DFT results

## TaCrS4, 2D form
DFT (r2SCAN) results
remark: not the ground state
density of states within about 0.2 eV of the Fermi energy: 0.206 states/eV per atom
spin polarization near EF: 41.10 %
largest on-site spin moment: 2.802 Bohr magnetons

## 9R-zinc sulfide (R3m, No. 160)
HSEsol results
computed Eg: 3.4 eV
experiment: ZnS (F-43m): band gap 3.7 eV (295 K, optical transmission)

## InGa2AlO6 (R3)
DFT (PBEsol) results
density ρ: 6.168 g/cm3
mean NN distance: 1.937 Å
lattice parameter along the a axis: 5.078 Å
cell parameter along the c axis: 13.64 Å
mean In-site bond distance (CN = 6): 2.174 Å

## GaSc4N5 (I4/mmm, No. 139)
DFT (r2SCAN) results
enthalpy of formation: -1.8 eV per atom

## TiMoSi4 (Amm2)
DFT (LDA) results
density of states within about 0.2 eV of the Fermi energy: 0.574 states/eV per atom

## ZrHfCaBaO6 (Pmmm, No. 47), at 9 GPa
PBE0@PBE results
computed Eg: 6.1 eV

## AlGaSb2 (P3m1, No. 156)
DFT (PBEsol) results
average volume per atom: 29 Å3/atom

## Ni2CoMnB4 (Pm, No. 6)
SevenNet-l3i5 (machine-learned potential) results
average volume per atom: 8 Å3/atom

## Ga2O3 (R-3), +2.4% uniaxial strain along [0001]
DFT (PBE) results
computed Eg: 2.7 eV
experiment: unstrained Ga2O3 (monoclinic, C2/m): band gap 4.9 eV

## Al4GaSb5 (Cm, No. 8)
PBE0@PBE results
computed Eg: 2.1 eV
experiment: Al0.8Ga0.2Sb (alloy, F-43m): band gap 1.49 eV (300 K, cast ingot, p-type 8.6e17 to 2.8e18 cm-3, optical)

## ZrHfCN (P3m1, No. 156), -2.4% uniaxial strain along [1-100]
DFT (PBEsol) results
average volume per atom: 12 Å3/atom

## 2H-niobium disulfide (P63/mmc, No. 194)
PBE+D3(BJ) results
remark: without LO-TO splitting
highest optical phonon frequency at Γ: 399 cm^-1
experiment: NbS2 (3-layer polytype, R3m): highest zone-centre phonon 450 cm⁻¹ (Raman spectroscopy)

## Al3GaN2As2 (Fmm2)
DFT (PBE) results
remark: without LO-TO splitting
highest optical phonon frequency at Γ: 538 cm^-1

## FeCr3Zn2O8 (C2/m, No. 12)
PBE+U results
average volume per atom: 11 Å3/atom

## Pt3SSe5 (P3m1)
DFT (LDA) results
density of states within about 0.2 eV of the Fermi energy: 0.234 states/eV per atom

## In11Ni6La5 (Cmmm, No. 65)
DFT (PBE) results
lattice parameter along the a axis: 14.79 Å
b-axis length: 14.81 Å
cell parameter along the c axis: 4.486 Å